Crystal & Symmetry & Case & Functional & Remark & Result & experimental value \\
\hline
MnPtNi$_6$ & P4/mmm, no. 123 & under 10 GPa pressure & DFT-PBE & - & magnetic moment 0.82 μB/atom & - \\
AuIn$_2$Sn$_2$ & I4/mmm, no. 139 & - & optB88-vdW & - & density of states within about 0.2 eV of the Fermi level 0.468 states/eV per atom & - \\
InGaSeTe & R3m & -3% biaxial strain in the (0001) plane & r2SCAN+D3(BJ) & - & energy relative to the unstrained cell 15.77 meV/atom; mean in-plane stress, positive in tension -2.860 GPa & - \\
MgSiO$_3$ & C2/m, no. 12 & +3% isotropic strain within the (100) plane & PBE0@PBE & - & calculated band gap 6.99 eV & unstrained MgSiO3 (enstatite, Pbca): band gap 8.8 eV (300 K, normal-incidence specular reflectance) \\
MgHg$_5$S$_6$ & Cm, no. 8 & - & DFT-PBE & - & formation energy -0.36 eV/atom & - \\
CaSnBi2 & P4/mmm & - & PET-OMAD-S (machine-learned potential) & - & lowest optical phonon at the zone centre (negative if imaginary) 55.36 cm⁻¹ & - \\
Zr$_2$TaC & P6$_3$/mmc, no. 194 & - & SevenNet-0 (machine-learned potential) & - & shear modulus (Hill average) 25.88 GPa; Young's modulus (Hill average) 73.47 GPa; elastic constant C11 230.8 GPa; elastic constant C12 127.8 GPa; elastic constant C13 114.3 GPa; elastic constant C33 201.5 GPa & - \\
antifluorite Mg$_2$Pb & - & in the Mg$_2$Sn lattice & CHGNet 0.3.0 (machine-learned potential) & - & longitudinal speed of sound in a polycrystal 2.631 km/s; transverse speed of sound in a polycrystal 0.598 km/s; elastic Debye temperature 68.38 K & unstrained Mg2Pb (Fm-3m): Debye temperature 244 K \\
TaMoS$_2$Se$_2$ & P3m1, no. 156 & - & vdW-DF2 & - & density of states within about 0.2 eV of the Fermi level 0.449 states/eV per atom & - \\
Cs$_2$FCl & P4/mbm, no. 127 & - & DFT-PBEsol & without LO-TO splitting & highest zone-center phonon 214 cm-1 & - \\
α-Bi2SeO5 & Aem2 & +1.5% uniaxial strain along [001], other dimensions held & optB88-vdW & - & hole mass (harmonic mean over directions) 1.768 m_e & - \\
Sc3In2N5 & I4/mmm & - & MACE-MPA-0 (machine-learned potential) & - & elastic constant C44 125.0 GPa & - \\
NiAs-type TiS & - & +1.5% isotropic strain within the (0001) plane & DFT (r2SCAN) & - & volume 15.1 Å³/atom & unstrained TiS (P63/mmc): volume 15.18 Å³/atom (diffraction) \\
LiNbO3-type LiTaO$_3$ & - & +2.4% isotropic strain within the (0001) plane & DFT-PBE & without LO-TO splitting & highest zone-center phonon 879 cm-1 & - \\
scheelite-type HfGeO$_4$ & - & -1.5% isotropic strain within the (001) plane & DFT-PBEsol & - & lattice constant a 4.770 Å; lattice constant c 10.57 Å; density 8.702 g/cm³; mean distance to the nearest neighbour 1.822 Å; shortest distance from Ge to its first shell of neighbours 1.769 Å; longest distance from Ge to its first shell of neighbours 1.769 Å & unstrained HfGeO4 (scheelite, I41/a): a = 4.849 Å (X-ray diffraction) \\
ZnSnO2 & P4mm & - & PBE+D3(BJ) & doubtful: the cell is unstable against strain in DFT & elastic constant C11 90.44 GPa; elastic constant C12 83.82 GPa; elastic constant C13 9.58 GPa; elastic constant C33 20.36 GPa; elastic constant C44 -5.14 GPa & - \\
Sr$_2$H$_2$ClBr & P4mm, no. 99 & - & DFT-PBE & - & electron effective mass 0.53 m_e & - \\
YSc2InN4 & I-4m2 & -1% uniaxial strain along [110] & DFT-PBE & - & calculated band gap 0.73 eV & - \\
Co$_3$GeSi$_2$ & Cmmm, no. 65 & +1% isotropic strain within the (010) plane & DFT-PBEsol & - & volume 11.1 Å³/atom & - \\
Ga$_2$AlAs$_2$Sb & Imm2, no. 44 & [100] axis strained uniaxially by -2.25% & PET-OMAD-S (machine-learned potential) & without LO-TO splitting & highest zone-center phonon 356 cm-1 & - \\
Al$_3$As$_2$PO$_{12}$ & C2, no. 5 & +1.6% strain along the [001] axis, no transverse cell relaxation & DFT-PBE & - & electron effective mass 0.65 m_e & - \\
rh-In$_2$O$_3$ & - & [1$\bar{1}$00]–[0001] shear strain: +1.5% & HSE06@PBE & - & calculated smallest direct gap 2.676 eV & unstrained In2O3 (cubic bixbyite, Ia-3): band gap 2.7 eV (single crystal, photoemission) \\
RuS$_2$ & Pnnm, no. 58 & - & B3LYP & - & calculated smallest direct gap 2.826 eV & RuS2 (Pa-3): smallest direct gap 1.85 eV \\
NaMgBO$_3$ & C2/c, no. 15 & - & LAK & doubtful: it includes the strain energy of another functional's geometry & formation energy -2.68 eV/atom & - \\
AlSb & F-43m & - & DFT-PBEsol & - & volume 29.2 Å³/atom & volume 28.86 Å³/atom (diffraction) \\
ScPb$_2$TaO$_6$ & Pmm2, no. 25 & - & DFT-PBEsol & - & volume 13.5 Å³/atom & - \\
In$_5$AlP$_6$ & Pm, no. 6 & +1% isotropic strain within the (001) plane & DFT (LDA) & - & calculated band gap 0.46 eV & - \\
TiMoSi & P$\bar{6}$2m, no. 189 & - & DFT (r2SCAN) & - & density of states within about 0.2 eV of the Fermi level 0.834 states/eV per atom & - \\
Cu$_2$ScAlO$_4$ & C2/m, no. 12 & [010] axis strained uniaxially by +0.5% & DFT-PBEsol & - & electron effective mass 0.65 m_e & - \\
CrTiCN & P4/mmm & - & PET-OMat-S (machine-learned potential) & not the ground state; without LO-TO splitting & highest zone-center phonon 544 cm-1 & - \\
NiFe & P4/mmm, no. 123 & [001]–[110] shear strain: +2.25% & MEAM (force field) & - & energy relative to the unstrained cell 1.574 meV/atom; shear stress 1.962 GPa & - \\
WS2 & - & sheet & DFT-PBE & - & electron affinity 3.87 eV & - \\